compound & symmetry & system & theory & remark & calculated direct gap Eg,dir [eV] & experimental value \\
\hline
hafnium dioxide & P21212, #18 & - & DFT-PBEsol & - & 3.797 & HfO2 (monoclinic, P21/c): smallest direct gap = 5.61 eV (powder, 300 K, diffuse reflectance) \\
carbon & Fd-3m, #227 & (110) face, d_slab = 16.4 Å, hydrogen termination & DFT-PBE & - & 1.991 & bulk C (diamond, Fd-3m): smallest direct gap = 7.3 eV \\
Mg1 Se2 Zn1 & P63mc, #186 & (10-10) face, 10.8 Å slab & DFT (LDA) & - & 1.794 & - \\
Cd1 Se1 Te1 Zn1 & R3m, #160 & (11-20) face, 6.4 Å slab & HSE06@PBE & - & 2.310 & - \\
zinc-blende ZnS & F-43m, #216 & (110) face, 9.5 Å slab & rev-vdW-DF2 & - & 2.262 & bulk ZnS (F-43m): band gap = 3.7 eV (295 K, optical transmission) \\
GaAlO3 & R-3 & - & HSE06@PBE & - & 5.956 & GaAlO3 (alloy, R-3c): band gap = 6.45 eV (film, XPS energy-loss onset) \\
Ge2 Se1 Sn1 Te2 & P3m1, #156 & (11-20) face, 6.3 Å slab & DFT-PBEsol & - & 0.861 & - \\
1T-PtSSe & - & nanosheet, 1-layer & DFT (LDA) & - & 1.604 & - \\
w-BN & P63mc & (10-10) surface, 19.9 Å film & non-SCC DFTB+LJ (tight binding) & - & 5.373 & BN (hexagonal layered, P63/mmc): smallest direct gap = 6.36 eV (film, 300 K, photocurrent excitation spectroscopy) \\
titania & Pnma, #62 & (001) face, 13.5 Å slab & PBEsol+U & - & 3.063 & bulk TiO2 (anatase, I41/amd): smallest direct gap = 3.5 eV \\
SbGaSe2Te & R3m & sheet, 1 layer & PBE+D4 & doubtful: the gap is so narrow that the bands may be crossed or inverted & 0.926 & - \\
Ga8Se7S & Cm & sheet, 1 layer & HSE06@PBE & - & 2.957 & - \\
Al1 In1 N3 Sc1 & Imm2, #44 & (010) face, 4.5 Å slab & DFT-PBEsol & - & 1.363 & - \\
Cl1 I1 Rb2 & P4/mmm, #123 & (110) face, 5.8 Å slab & HSE06@PBE & - & 4.659 & - \\
wurtzite aluminium arsenide & P63mc, #186 & (10-10) face, 6.9 Å slab & DFT-HSE06 & - & 2.522 & bulk AlAs (zincblende, F-43m): smallest direct gap = 3.03 eV (300 K, excitonic gap, photoluminescence) \\
rock-salt barium monotelluride & - & - & DFT-HSE06 & - & 2.755 & - \\
Li1 Sb1 Se2 & Cm, #8 & (010) face, 11.2 Å slab & DFT-PBEsol & - & 0.209 & - \\
MgC2 & I4/mmm & (001) surface, 14.1 Å film & HSE06@PBE & - & 3.660 & - \\
Cl1 K1 O3 & - & (010)-cut slab, thickness ≈ 8 Å, Se substituted for the outermost O & HSE06@PBE & - & 3.540 & - \\
magnesium silicon nitride & R3m, #160 & (11-20) face, 9.2 Å slab & PBE+D3 & - & 1.569 & MgSiN2 (Pna21): smallest direct gap = 6.35 eV (film, optical transmittance) \\
Al1 Cu2 In1 O4 & P-3m1, #164 & - & DFT (LDA) & - & 1.165 & - \\
Cd3 S1 Se1 Te1 & Imm2, #44 & - & revTPSS & - & 0.623 & - \\
zinc-blende aluminium antimonide & - & - & rSCAN & - & 1.753 & smallest direct gap = 2.22 eV (300 K) \\
Hf1 Se4 Zr1 & P21/m, #11 & nanosheet, 2-layer stack & DFT (LDA) & - & 0.220 & - \\